First-principles data

Q: What does B1WC give for TeAsI (space group C2/m)?
A: The computed minimum direct band gap is 1.436 eV.

Task: estimate the evGW@r²SCAN result for ordered ZrPtSn0.25Ge0.25Si0.5 (space group Pm) (ε_[001] = -2.4%, uniaxial).
Answer: computed band gap Eg 1.43 eV

Task: estimate the rev-vdW-DF2 result for Pt2MoS6 (space group C2/m).
Answer: density of states N(E) averaged over approximately EF ± 0.2 eV 0.377 states/eV per atom, spin polarization around the Fermi energy 16.20 % and maximum site-projected spin moment 1.200 Bohr magnetons

Task: estimate the PET-MAD-S 1.6 (machine-learned potential) result for HfIn2MgN4 (space group P2/m) (remark: without LO-TO splitting).
Answer: highest optical phonon frequency at Γ 660 cm-1

Task: estimate the MS-B86bl result for V2NbSe4Te2 (space group P3m1) (spin-unpolarized) (remark: doubtful: it includes the strain energy of another functional's geometry).
Answer: energy relative to the ferromagnetically initialized configuration 208.4 meV per V atom

Q: What does HSEsol give for Cr2ScGe2 (space group I4/mmm)?
A: The density of states N(E) averaged over approximately EF ± 0.2 eV is 0.258 states/eV per atom and the maximum site-projected spin moment is 3.471 Bohr magnetons.

Task: estimate the PET-OMat-S (machine-learned potential) result for Pt5Yb (space group Cm).
Answer: formation enthalpy -0.62 eV/atom

Task: estimate the PET-OMat-S (machine-learned potential) result for PbSi4C5 (space group Cm) (remark: without LO-TO splitting).
Answer: highest optical phonon frequency at Γ 886 cm-1

Q: What does HSE06 hybrid DFT give for Zn4IrCr (space group C2/m) (remark: not the ground state)?
A: The computed band gap Eg is 0.00 eV.

Q: What does r2SCAN meta-GGA give for PdNb (space group P2/m)?
A: The reflectance at 589 nm is 62.77 %, the index of refraction n for 589 nm light is 2.792, the extinction coefficient κ (λ = 589 nm) is 3.952, the index of refraction n for 193 nm light is 1.280 and the extinction coefficient κ (λ = 193 nm) is 2.491.

Task: estimate the PBEsol+DMFT result for Pt4CoAl5 (space group P4/mmm) (on the lattice of Rh4CoAl5).
Answer: largest long-lived d-shell local moment in the paramagnetic state 0.321 Bohr magnetons, largest instantaneous d-electron local moment 1.312 Bohr magnetons and effective mass enhancement 1.239

Task: estimate the r2SCAN meta-GGA result for cubic inverse perovskite Ca3GeO.
Answer: cell volume per atom 20.8 A^3/atom
Experimentally, it has a volume of 21.14 Å³/atom (diffraction).

Q: What does EAM (force field) give for Co5Cu3 (space group R-3m)?
A: The GH is 62.24 GPa, the E_VRH is 165.0 GPa, the C11 is 269.4 GPa, the C12 is 116.7 GPa, the C13 is 91.22 GPa and the C33 is 283.4 GPa.

Task: estimate the vdW-DF2 result for Gd2CN2O2 (space group P-3m1) (under biaxial strain of +1.6% in the (0001) plane, other dimensions fixed).
Answer: maximum site-projected spin moment 6.755 Bohr magnetons

Task: estimate the GFN1-xTB (tight binding) result for 2H-GaAs (-1.5% (11-20) biaxial strain).
Answer: E(ε) − E(0) 3.752 meV per atom and mean in-plane stress (negative in compression) -1.686 GPa

Q: What does optB88-vdW give for Al2Pt3Co (space group P4mm) (remark: doubtful)?
A: The spin polarization around the Fermi energy is -33.80 % and the maximum site-projected spin moment is 0.593 Bohr magnetons.